We ran r2SCAN meta-GGA on a (11-20)-oriented surface of Fe2LaSi (R3m, #160) (film thickness 5.9 Å) and found that its net magnetic moment μ is 1.1 μB/atom.

We ran DFT (PBEsol) on Ni3PdCo3 (I4mm, #107) and found that its net magnetic moment μ is 1.0 μB/atom.

We ran N12 on FeAlCu2S4 (I-4, #82) and found that its net magnetic moment μ is 0.5 μB/atom.

When a (1 1 0)-oriented surface of beta-cobalt(II) pyroarsenate (C2/m, #12) (film thickness 9.9 Å) is calculated with HLE16, the net magnetic moment μ is 0.5 μB/atom.

When the (100) surface of Ru2Co3 (C2/m) (3.6 Å film) is calculated with DFT-LDA, the net magnetic moment μ is 1.3 μB/atom.

When the (001) surface of Pt8Ni (I4/mmm) (7.7 Å film) is calculated with HSE06 hybrid DFT, the net magnetic moment μ is 0.3 μB/atom.

We ran DFT (PBEsol) on a (0 0 1)-oriented surface of ZnCo6Ti5 (Immm, #71) (film thickness 12.4 Å) and found that its net magnetic moment μ is 0.0 μB/atom.

We ran HSE06 hybrid DFT on a (10-10)-oriented surface of Co5Fe (P-3m1, #164) (film thickness 6.8 Å) (remark: doubtful: the cells may differ in a second way, such as a distortion that only some of them made, so their differences needn't come from the stated change) and found that its net magnetic moment μ is 2.0 μB/atom.

When a (1 0 0)-oriented surface of PtCoFe (I4mm, #107) (film thickness 4.0 Å) is calculated with DFT (PBEsol), the net magnetic moment μ is 1.8 μB/atom.

We ran DFT (PBEsol) on the (110) surface of MgNbCo2 (P4/mmm) (4.3 Å film) and found that its net magnetic moment μ is 0.0 μB/atom.

We ran DFT (PBEsol) on the (100) surface of FeIr2Rh (I-4m2) (3.8 Å film) and found that its net magnetic moment μ is 0.9 μB/atom.

We ran LDA (VWN) on the (110) surface of DyHg (Pm-3m) (5.2 Å film) and found that its net magnetic moment μ is 2.3 μB/atom.

We ran r2SCAN meta-GGA on a film, in (100) orientation, of VCsS3 (around 10 Å in thickness, indices relative to the ordered structure's axes, outermost S exchanged for O) and found that its net magnetic moment μ is 0.2 μB/atom.

When a (1 0 0)-oriented surface of SnRuLi2O6 (Pnn2, #34) (film thickness 9.8 Å) is calculated with HSE06 hybrid DFT, the net magnetic moment μ is 0.2 μB/atom.

We ran DFT (PBEsol) on the (010) surface of Ir2MnTe6 (C2/m) (7.9 Å film) and found that its net magnetic moment μ is 0.3 μB/atom.

When a (0 1 0)-oriented surface of uranium monosilicide (USi) (Pnma, #62) (film thickness 5.2 Å) is calculated with r2SCAN meta-GGA, the net magnetic moment μ is 1.1 μB/atom.

We ran HSE06 hybrid DFT on a (10-10)-oriented surface of CoScGe (P-62m, #189) (film thickness 5.5 Å) and found that its net magnetic moment μ is 0.6 μB/atom.

We ran HISS on a (100) film of BaSr8Ca4 (about 7 Å thick (on the ordered crystal's own axes), with Eu for the outermost Ca) and found that its net magnetic moment μ is 1.3 μB/atom.

We ran HSE12 on a film, in (110) orientation, of Al5IrFe4 (around 8 angstroms thick, outermost aluminum swapped out for indium) and found that its net magnetic moment μ is 1.1 μB/atom.

We ran DFT (PBEsol) on AlCo6Fe5 (Immm, #71) and found that its net magnetic moment μ is 1.9 μB/atom.

We ran r2SCAN meta-GGA on Mn2Se3 (R-3, #148) and found that its net magnetic moment μ is 1.4 μB/atom.

We ran r2SCAN meta-GGA on Pd3Co5 (Amm2, #38) and found that its net magnetic moment μ is 1.4 μB/atom.

When a (100) film of Fe3Ir8 (about 8 Å thick ({510} on the underlying cubic axes), with Pt for the outermost Ir) is calculated with r2SCAN meta-GGA, the net magnetic moment μ is 1.0 μB/atom.

We ran r2SCAN meta-GGA on a (0 1 0)-oriented surface of GaZnFe4 (C2/m, #12) (film thickness 8.1 Å) and found that its net magnetic moment μ is 1.7 μB/atom.

In experiments on ReFeCa2O6 (P21/c), the saturation moment per atom is 0.312 μB (polycrystal, 4 K, extraction magnetometry at 30 T). When double perovskite ReFeCa2O6 is calculated with DFT (PBEsol) (remark: doubtful), the net magnetic moment μ is 0.3 μB/atom.

When a (0 0 1)-oriented surface of VMn2S4 (C2/m, #12) (film thickness 15.6 Å) is calculated with DFT (PBEsol), the net magnetic moment μ is 0.8 μB/atom.

When a (100) film of RuIn3 (about 10 Å thick, with Tl for the outermost In) is calculated with DFT (PBEsol), the net magnetic moment μ is 0.1 μB/atom.

We ran DFT (PBEsol) on a (11-20)-oriented surface of Ni2In-type NiFeGe (film thickness 8.0 Å) (remark: not the ground state) and found that its net magnetic moment μ is 0.8 μB/atom.

We ran HSE06 hybrid DFT on a (11-20)-oriented surface of Cu2Ni7 (P-31m, #162) (film thickness 8.5 Å) (remark: doubtful: the cells may be in different spin or electronic states, so their differences needn't come from the stated change) and found that its net magnetic moment μ is 0.7 μB/atom.

As measured, FeEuO3 (Pnma) has a saturation moment per atom of 0.008 μB (orthoferrite, in a saturating field, weak ferromagnetic moment of canted antiferromagnet). We ran HSE06 hybrid DFT on FeEuO3 (Pnma, #62) (remark: not the ground state) and found that its net magnetic moment μ is 2.2 μB/atom.

When Ni5Pt6P (Immm, #71) is calculated with r2SCAN+rVV10, the net magnetic moment μ is 0.5 μB/atom.

We ran r2SCAN meta-GGA on a film, in (010) orientation, of NiFe5 (~15 Å thick ({110} of the parent cubic lattice), outermost Fe replaced by Cr) (remark: doubtful: the result may owe much to the strain of another method's geometry) and found that its net magnetic moment μ is 2.2 μB/atom.